Task: estimate the DFT-PBEsol result for I substituting for S (next to 1 Pt and 2 Zr) in a sheet of ZrPtS2Se2 (12.5% I).
Answer: calculated largest energy gap near the Fermi level 0.367 eV and calculated electronic gap between occupied and empty levels 0.119 eV

In experiments on undoped Ba2CaWO6 (I4/m), the optical gap is 3.6 eV (at room temperature, from the onset of optical absorption).
Task: estimate the DFT-HSE06 result for a neutral Ba vacancy in Ba2CaWO6 [I4/m] (30-atom cell).
Answer: calculated largest energy gap near the Fermi level 3.279 eV, calculated electronic gap between occupied and empty levels 0.889 eV, total magnetic moment per cell 2 μ_B and maximum spin magnetic moment on a single atom 0.527 μ_B

Task: estimate the DFT-PBEsol result for TlPF₆ [#166] (at a (0001) biaxial strain of -1%, indices referred to the ordered structure's axes).
Answer: calculated largest energy gap near the Fermi level 5.891 eV and calculated electronic gap between occupied and empty levels 5.891 eV

As measured, undoped Si3N4 (amorphous) has a band gap of 5.0 eV (stoichiometric).
Q: What does DFT-r2SCAN give for a neutral vacancy on the Si sublattice (V(Si)) in willemite-II Si₃N₄ [#220] (periodic cell with 28 atoms)?
A: The calculated largest energy gap near the Fermi level is 3.242 eV and the calculated electronic gap between occupied and empty levels is 0.504 eV.

Experiment gives HfO2 (phase not stated) a band gap of 5.78 eV.
Task: estimate the DFT-PBE result for rutile HfO₂.
Answer: calculated largest energy gap near the Fermi level 3.966 eV and calculated electronic gap between occupied and empty levels 3.966 eV

As measured, undoped GeBi2Te4 (R-3m) has a band gap of 0.2 eV.
Q: What does rev-vdW-DF2 give for Sb substituting for Te (3-fold site) in GeBi2Te4 [R-3m] (1 in 16)?
A: The calculated largest energy gap near the Fermi level is 0.414 eV and the calculated electronic gap between occupied and empty levels is 0.000 eV.

Task: estimate the PBE+D3 result for a neutral vacancy on the In sublattice (V(In)) (site 4 of 6) in In₃P₂As [#156] (periodic cell with 36 atoms).
Answer: calculated largest energy gap near the Fermi level 0.285 eV and calculated electronic gap between occupied and empty levels 0.000 eV

Experiment gives undoped BiSb3Te6 (alloy, R-3m) a band gap of 0.17 eV (FTIR absorption edge).
Q: What does PBEsol+D3(BJ) give for a neutral vacancy on the Te sublattice (V(Te)) (site 6 of 6) in BiSb₃Te₆ [#8] (periodic cell with 30 atoms)?
A: The calculated largest energy gap near the Fermi level is 0.290 eV and the calculated electronic gap between occupied and empty levels is 0.290 eV.

Task: estimate the PBEsol+D3 result for InGaAl₂N₄ [#6].
Answer: calculated largest energy gap near the Fermi level 1.527 eV and calculated electronic gap between occupied and empty levels 1.527 eV

Task: estimate the HSEsol result for O substituting for N (O(N)) (site 4 of 8) in SnSi₅N₈ [#6] (4.17% O-doped).
Answer: calculated largest energy gap near the Fermi level 2.050 eV, calculated electronic gap between occupied and empty levels 1.103 eV, total magnetic moment per cell 1 μ_B and maximum spin magnetic moment on a single atom 0.280 μ_B

Q: What does DFT-PBEsol give for a neutral In-on-Sc antisite defect (In(Sc)) (site 1 of 2) in Y₂Sc₂InN₅ [#8] (periodic cell with 30 atoms)?
A: The calculated largest energy gap near the Fermi level is 1.154 eV and the calculated electronic gap between occupied and empty levels is 1.154 eV.

Q: What does HSE06@PBE give for calcite-type GaBO3 [R-3c]?
A: The calculated largest energy gap near the Fermi level is 5.554 eV and the calculated electronic gap between occupied and empty levels is 5.554 eV.

Task: estimate the AM05 result for marcasite FeS2 [Pnnm].
Answer: calculated largest energy gap near the Fermi level 0.877 eV and calculated electronic gap between occupied and empty levels 0.877 eV

Q: What does DFT (LDA) give for Ca₂NI [#166]?
A: The calculated largest energy gap near the Fermi level is 2.170 eV and the calculated electronic gap between occupied and empty levels is 2.170 eV.

In the lab, MoSeS (Janus 1H monolayer, P3m1) shows an optical gap of 1.75 eV (monolayer, 77 K, photoluminescence).
Task: estimate the DFT (LDA) result for MoSeS [#164].
Answer: calculated largest energy gap near the Fermi level 0.573 eV and calculated electronic gap between occupied and empty levels 0.573 eV

As measured, undoped SrO (Fm-3m) has a band gap of 5.8 eV.
Task: estimate the rSCAN result for a neutral Sr self-interstitial (Srᵢ) in B1 SrO (periodic cell with 32 atoms).
Answer: calculated largest energy gap near the Fermi level 3.721 eV and calculated electronic gap between occupied and empty levels 0.000 eV